When unstrained Pb (Fm-3m) is measured, the volume is 30.33 Å³/atom (diffraction).
Task: estimate the LDA result for Pb (Im3̄m) (-0.5% strain applied along the [001] axis).
Answer: average volume per atom 29.0 Å^3/atom

Q: What does PBEsol+DMFT give for Co4 Fe1 Pt1 (P6/mmm)?
A: The largest persistent d-electron local moment in the paramagnet is 2.286 Bohr magnetons and the max. d-shell μ_inst is 2.635 Bohr magnetons.

Task: estimate the HSE06+D3 result for C4H4N8O2 (P21/c) (-1.2% uniaxial strain along [001]).
Answer: computed smallest valence-to-conduction band gap at the same k-point 3.577 eV, m_h* (harmonic average over directions) 3.136 m_e, elastic strain energy 0.104 meV per atom and axial stress under uniaxial loading (tensile positive) -0.049 GPa

Q: What does LDA give for La2Pt3Hg3 (Amm2) (-0.8% biaxial strain in the (001) plane)?
A: The density of states N(E) averaged over approximately E_F ± 0.2 eV is 0.506 states/eV per atom.

Task: estimate the optB86b-vdW result for CdI2-type NiO₂ (+1.5% strain applied along the [0001] axis) (remark: doubtful: it relaxed to a cell whose proportions differ from the given one's by over 8%).
Answer: conduction-band effective mass 0.78 m_e

Q: What does HSE06 give for orthorhombic CsPbBr3 (Pnma) (+2% uniaxial strain along [001])?
A: The computed energy gap is 3.78 eV.

Task: estimate the HSE06 result for Mo1 Ni1 V2 (P4/mmm) (pressurized to 6 GPa).
Answer: computed energy gap 0.00 eV

Q: What does LDA give for Au1 Ni1 Si2 Zr1 (I4̄m2)?
A: The formation energy is -0.62 eV atom⁻¹.

Q: What does sX-LDA give for Lu3O (R-3c)?
A: The computed energy gap is 0.00 eV.

Task: estimate the MS0 result for Mg2 S3 Se1 Sn2 (R3̄m).
Answer: formation energy -0.88 eV atom⁻¹

Q: What does MEAM (force field) give for L10 NiFe (P4/mmm) (+0.75% uniaxial strain along [110])?
A: The lowest optical phonon frequency at Γ (imaginary shown as negative) is 156.6 1/cm.

Q: What does MS2 give for an ultrathin sheet of Mo2 S6 W1 (in-plane ε_xx = ε_yy = +4.5%)?
A: The computed energy gap is 0.72 eV.

Q: What does LDA give for Cl1 H1 Tl2 (P4/mmm)?
A: The compression modulus is 27 GPa.

Task: estimate the rVV10 result for Ge1 Se1 Te1 (Immm) (pressurized to 4.5 GPa).
Answer: density of states N(E) averaged over approximately E_F ± 0.2 eV 0.397 states/eV per atom

Task: estimate the rSCAN result for Al2 C2 Cr1 Zr3 (P3m1).
Answer: computed energy gap 0.00 eV

Task: estimate the HSE06 result for Cu2 In2 Pd3 (R3̄m) (+1% (0001) biaxial strain, out-of-plane dimension fixed).
Answer: computed energy gap 0.00 eV